First-principles data

Task: estimate the r2SCAN+rVV10 result for a neutral tellurium vacancy in InBaAsTe (P21/c, monoclinic).
Answer: change of the net moment by a vacancy 0.00 μB

Q: What does r2SCAN meta-GGA give for CoFe2Si3 (Cmmm, orthorhombic)?
A: The largest atomic moment is 0.81 μB, the magnetisation is 0.00 T, the size of the spin polarisation at Fermi level is 0.00 % and the lead of parallel spins over the best other order is -7 meV per magnetic atom.

Q: What does r2SCAN+U give for Os2Ni37O40 (P-1, triclinic)?
A: The density is 7.18 g/cm³ and the energy above competing phases is 66 meV/atom.

Q: What does r2SCAN meta-GGA give for Y7H2O7F5 (C2/m, monoclinic)?
A: The net moment is 0.00 μB per atom.

Task: estimate the r2SCAN meta-GGA result for Li4Sc3Zr7Ir8Cu3Sn6Sb4 (Cm).
Answer: bulk modulus 137 GPa

Task: estimate the HSE06 hybrid DFT result for thortveitite-type In2Si2O7.
Answer: net moment 0.00 μB per atom

Task: estimate the RPBE result for GaZn4Ni4LiGe2 (Imma, orthorhombic) (remark: −1.17 eV and −1.45 eV on other faces).
Answer: adsorption energy of CO by RPBE -1.11 eV

Q: What does r2SCAN meta-GGA give for AuHf2P3O12 (C2, monoclinic)?
A: The bulk modulus is 112 GPa.

Q: What does r2SCAN+rVV10 give for the RhPrTe(110) surface (F-43m, cubic) (remark: 4f levels left out)?
A: The ionization potential is 3.38 eV.

Q: What does r2SCAN meta-GGA give for La4CaO6 (C2/m, monoclinic)?
A: The density is 5.86 g/cm³, the energy above competing phases is 187 meV/atom, the cohesive energy is 6.36 eV/atom and the states at Fermi level is 0.39 per eV per atom.

Q: What does r2SCAN+rVV10 give for GaAlSb2 (R3m)?
A: The net moment is 0.00 μB per atom.

Task: estimate the r2SCAN+rVV10 result for K3NaSn2Se (Fd-3m).
Answer: bulk modulus 15 GPa

Task: estimate the band alignment in G0W0 (on r2SCAN's bands) result for the (0001) surface of Zn3TiGe2O9 (P-3) (remark: from the mean of two faces 0.4 eV apart).
Answer: ionisation energy by G0W0 7.97 eV and electron affinity by G0W0 at the most stable face 3.05 eV

Task: estimate the r2SCAN meta-GGA result for Ni3Sb (P-4m2, tetragonal) (remark: the magnetic order is undecided).
Answer: net moment 0.00 μB per atom

Task: estimate the r2SCAN meta-GGA result for Cu3LaO4 (Pm-3n, cubic).
Answer: elongation of the equilibrium shape 1, flatness of the equilibrium shape 1, share of the equilibrium shape on its main form of face 100 %, mean surface energy of the equilibrium shape 0.75 J/m², formation energy of a 5 nm particle -1.507 eV per atom and sphericity of the equilibrium shape 0.95

Q: What does r2SCAN meta-GGA give for In4LaBa2B4N4 (P-6m2, hexagonal)?
A: The shear modulus is 30 GPa and the Young's modulus is 78 GPa.

Task: estimate the r2SCAN meta-GGA result for LuAu3O6 (P-3m1).
Answer: bulk modulus 49 GPa

Q: What does G0W0 with the Bethe-Salpeter equation (from r2SCAN) give for InMg2LiO4 (I4/mmm, tetragonal) (remark: estimated for the indirect exciton, with the direct one at 5.59 eV)?
A: The calculated optical gap by G0W0 and the Bethe-Salpeter equation is 4.81 eV.

Q: What does r2SCAN meta-GGA give for TiSc2O5 (C2/c, monoclinic)?
A: The density is 3.95 g/cm³, the energy above competing phases is 31 meV/atom and the cohesive energy is 6.99 eV/atom.

Task: estimate the HSE06 hybrid DFT result for Mg38GeO40 (Pm, monoclinic).
Answer: calculated band gap 6.02 eV

Q: What does r2SCAN meta-GGA give for the Sn5In2Ni2Nd3(151) surface (Cmmm, orthorhombic) (spin-unpolarized)?
A: The work function is 3.89 eV.

Task: estimate the r2SCAN meta-GGA result for NbRuNa2O6 (Imma, orthorhombic).
Answer: volume 13.5 Å³ per atom

Q: What does r2SCAN+rVV10 give for Ga5V2 (P4/mbm, tetragonal)?
A: The energy of formation is -0.32 eV per atom.
In the lab, it shows a formation enthalpy of -0.172 eV/atom (powder, 298 K, direct synthesis calorimetry).

Q: What does r2SCAN meta-GGA give for ZnZr5ScSb (Immm, orthorhombic)?
A: The energy of formation is -0.32 eV per atom.